DFT results

With PBE+SOC, we obtain for a free-standing 2D crystal of SSeTi a density of states N(E) averaged over approximately EF ± 0.2 eV of 0.259 states/eV per atom.
Calculations on tetragonal SiSmZn (P4/nmm, tetragonal) with DFT (PBE) yield a density of states N(E) averaged over approximately EF ± 0.2 eV of 2.511 states/eV per atom, a spin polarisation in the vicinity of the Fermi level of 96.21 % and a largest on-site spin moment of 5.486 Bohr magnetons.
With DFT-LDA, we obtain for monoclinic ordered Ta0.5Nb0.5NiAl2 (Cm, monoclinic) (at 5 gigapascals) a density of states N(E) averaged over approximately EF ± 0.2 eV of 0.744 states/eV per atom.
With DFT (PBEsol), we obtain for monoclinic ordered Mg0.5Cd0.5CuO2 (Pm, monoclinic) (remark: doubtful: the cell may not be fully relaxed) a density of states N(E) averaged over approximately EF ± 0.2 eV of 0.644 states/eV per atom, a spin polarisation in the vicinity of the Fermi level of -11.13 % and a largest on-site spin moment of 0.472 Bohr magnetons.
Calculations on monoclinic Ge2MoSi4W2 (Cm, monoclinic) with DFT (PBE) yield a density of states N(E) averaged over approximately EF ± 0.2 eV of 0.132 states/eV per atom.
Calculations on monoclinic AuSb4 (C2/c, monoclinic) with PBEsol+D3(BJ) yield a density of states N(E) averaged over approximately EF ± 0.2 eV of 0.506 states/eV per atom.
With DFT (PBEsol), we obtain for orthorhombic Mo2NbW (Imm2, orthorhombic) (at the lattice parameters of TiNbMo2) a density of states N(E) averaged over approximately EF ± 0.2 eV of 0.466 states/eV per atom, a Fermi-surface average of vF of 7.564 10⁵ m/s, a ħω_p (directional average) of 7.478 eV and a bulk resistivity × MFP, directional mean of 7.947 10⁻¹⁶ Ω m².
Calculations on InGaSe2 (P4/mmm) (+3% biaxial strain in the (001) plane) with DFT (PBE) yield a density of states N(E) averaged over approximately EF ± 0.2 eV of 0.400 states/eV per atom.
Calculations on trigonal Hf2Se3Te3Zr (P3m1, trigonal) (biaxial ε∥ = -1%, (0001) plane) with LDA+SOC yield a density of states N(E) averaged over approximately EF ± 0.2 eV of 0.286 states/eV per atom.
With PBE+D3(BJ), we obtain for orthorhombic AgGaOSe (Pmm2, orthorhombic) a density of states N(E) averaged over approximately EF ± 0.2 eV of 0.283 states/eV per atom and a Fermi-surface average of vF of 5.551 10⁵ m/s.
With AM05, we obtain for alpha′-CoFe a density of states N(E) averaged over approximately EF ± 0.2 eV of 0.828 states/eV per atom, a Fermi-surface average of vF of 3.556 10⁵ m/s, a spin polarisation in the vicinity of the Fermi level of -61.29 % and a largest on-site spin moment of 2.719 Bohr magnetons. When it is measured, the ordered moment is 3.05 μB (ordered CsCl type, for Fe, approximate).
With DFT (PBE), we obtain for a free-standing 2D crystal of tantalum disulfide (TaS2) a density of states N(E) averaged over approximately EF ± 0.2 eV of 0.516 states/eV per atom and an average in-plane Young's modulus of the sheet of 90.74 N/m.
Calculations on a free-standing 2D crystal of MoTaTe4 with r2SCAN+rVV10 yield a density of states N(E) averaged over approximately EF ± 0.2 eV of 0.642 states/eV per atom.
Calculations on δ-AuSn (P63/mmc, hexagonal) with r2SCAN meta-GGA yield a density of states N(E) averaged over approximately EF ± 0.2 eV of 0.307 states/eV per atom and a Fermi-surface average of vF of 11.87 10⁵ m/s.
With revPBE, we obtain for rhombohedral CaCdGe2Li4 (R-3m, rhombohedral) a density of states N(E) averaged over approximately EF ± 0.2 eV of 0.235 states/eV per atom.
With LAK, we obtain for monoclinic AuSb2Sn2 (C2/c, monoclinic) a density of states N(E) averaged over approximately EF ± 0.2 eV of 0.381 states/eV per atom.
With DFT (PBEsol), we obtain for cubic thorium hexaboride (ThB6) (Pm-3m, cubic) (biaxial ε∥ = +0.8%, (001) plane) a density of states N(E) averaged over approximately EF ± 0.2 eV of 0.230 states/eV per atom, a strain-induced change in total energy of 2.181 meV atom⁻¹ and an average in-plane stress (tensile positive) of 4.364 GPa.
With r2SCAN meta-GGA, we obtain for cubic Ru2Th (Fd-3m, cubic) (biaxial ε∥ = -1%, (001) plane) (remark: doubtful: the average over energy may be far from the value at the Fermi level itself, and can even change the other way) a density of states N(E) averaged over approximately EF ± 0.2 eV of 1.172 states/eV per atom.
With r2SCAN meta-GGA, we obtain for tetragonal CGeSi2 (P-4m2, tetragonal) a density of states N(E) averaged over approximately EF ± 0.2 eV of 0.116 states/eV per atom.
Calculations on orthorhombic ordered TaSi0.75Ge0.25 (Pmmm, orthorhombic) (at 10 gigapascals) with DFT (PBEsol) yield a density of states N(E) averaged over approximately EF ± 0.2 eV of 0.402 states/eV per atom.
With DFT (PBE), we obtain for tetragonal tungsten disilicide a density of states N(E) averaged over approximately EF ± 0.2 eV of 0.091 states/eV per atom, a Voigt–Reuss–Hill shear modulus of 189.3 GPa, a Hill-averaged Young's modulus of 440.9 GPa and an energy difference ΔE with respect to the P6222 phase of -67.39 meV atom⁻¹. Experimentally, it has a shear modulus of 204 GPa and a Young's modulus of 468 GPa.
With DFT (PBEsol), we obtain for hexagonal niobium carbide (NbC) (P-6m2, hexagonal) a density of states N(E) averaged over approximately EF ± 0.2 eV of 0.806 states/eV per atom, a Fermi-surface average of vF of 3.708 10⁵ m/s, a Voigt–Reuss–Hill shear modulus of 105.3 GPa, a Hill-averaged Young's modulus of 281.6 GPa, a C11 of 477.2 GPa and a C12 of 178.7 GPa. In the lab, NbC (B1, Fm-3m) shows a shear modulus of 188 GPa (300 K). In the lab, NbC (Fm-3m) shows a Young's modulus of 455 GPa (nanoindentation).
With DFT (PBE), we obtain for hexagonal Co5Y (P6/mmm, hexagonal) a density of states N(E) averaged over approximately EF ± 0.2 eV of 1.516 states/eV per atom, a spin polarisation in the vicinity of the Fermi level of -77.24 % and a largest on-site spin moment of 1.526 Bohr magnetons. As measured, it has an ordered moment of 1.72 μB (CaCu5 type, for Co, 3g site, neutron diffraction).
With DFT (PBE), we obtain for Si4GeC2Sn (Pm) (+1.5% biaxial strain in the (100) plane) a density of states N(E) averaged over approximately EF ± 0.2 eV of 0.251 states/eV per atom.